crystal, space group, system, theory, remark, theoretical energy band gap [eV], expt.
AgBiO3, R-3, "-2.4% biaxial strain in the (0001) plane, other dimensions held", DFT-PBEsol, -, 0.0, unstrained AgBiO3 (R-3): optical gap 0.8 eV (diffuse reflectance)
wurtzite CuI, -, uniaxial strain ε = -0.8% along [0001], DFT-PBE, -, 1.2, "unstrained CuI (cubic (Td)): band gap 3.12 eV (single crystal, direct)"
cubic SnS2, #227, "+1% biaxial strain parallel to (001), zero out-of-plane strain", SCAN, -, 1.4, "unstrained SnS2 (CdI2 type, P-3m1): band gap 2.21 eV (single crystal, 300 K, indirect, allowed transitions, optical absorption)"
InAlSb2, P-4m2, -, GW (G0W0@PBE), -, 1.1, -
RuCo5Cu, P-6m2, -, DFT-PBE, -, 0.0, -
PdIr3SiGe3, Pm, -, DFT-PBEsol, -, 0.0, -
GeSe, -, "sheet, +3% uniaxial strain along a shortest lattice vector", PW91, "doubtful: the k-points may have missed a band edge, or a crossing of bands", 1.2, -
monoclinic ordered GeS0.25Se0.25Te0.5, #8, -, r²SCANh, -, 1.0, -
orthorhombic ordered Mg0.25Zn0.75O, #25, (001)-plane biaxial strain: -1.5%, DFT-PBE, -, 1.1, "Mg0.25Zn0.75O (alloy, wurtzite, P63mc): band gap 3.8 eV (film, 300 K, optical absorption)"
rhombohedral BNbC2, #160, using the BVC2 cell parameters, DFT-PBE, -, 0.0, -
trigonal Cd3S2Se, #156, -, GW (G0W0@PBE), -, 1.5, -
trigonal InGaAlP3, #156, -, GW (G0W0@PBE), -, 1.6, -